Calculated properties

- magnesium oxide MgO, (001) slab, t_film = 8.4 Å: WC theoretical band gap 3.67 eV; vs expt.: bulk MgO (Fm-3m): band gap 7.8 eV
- scandium indium oxide ScInO3 (space group Pna2_1): PBEsol theoretical band gap 2.65 eV
- scandium oxide Sc2O3 (space group R-3c), neutral Sc interstitial, O-rich limit, 40-atom supercell: PBEsol formation energy 11.12 eV
- indium telluride InTe, (110)-oriented film, ~13 Å thick: revPBE work function 4.19 eV
- Co2Al5 intermetallic (space group C2/m), (100) slab, t_film = 12.6 Å: PBE density of states within about 0.2 eV of the Fermi level 0.471 states/eV per atom
- CdCl2-type CoCl2, nanosheet, 2 layers thick: r²SCAN+rVV10 ionization energy 6.87 eV
- CaCd2As2 (space group P-3m1), (11-20) surface, 4.5 Å film: PBE ionization energy 4.70 eV
- RbAgB2F8 (space group Amm2): PBEsol highest zone-centre vibration of the computed cell 1056 cm⁻¹